compound; symmetry; case; method; average volume per atom [Å³ per atom]; measured
GeHf2N4; Pm, monoclinic; -; PET-OMat-S (machine-learned potential); 15; -
AlAuNI; R3m, rhombohedral; -; rev-vdW-DF2; 21; -
ordered Cd0.25Zn0.75Se0.5Te0.5; Pm, monoclinic; at 1.5 GPa; r2SCAN+D4; 26; -
Hf2YKO6; Amm2, orthorhombic; -; MACE-MPA-0 (machine-learned potential); 14; -
ordered In0.5Al0.5Sb; Cm, monoclinic; -; DFT (PBE); 26; -
lead metaantimonate; R-3m, rhombohedral; at 3 GPa; DFT (PBE); 13; PbSb2O6 (P-31m) at ambient pressure: volume = 14.54 Å³/atom (diffraction)
In2PSb; P3m1; -; WC; 30; -
Cd4ZnHgSe2Te4; P3m1; -; DFT (PBEsol); 31; -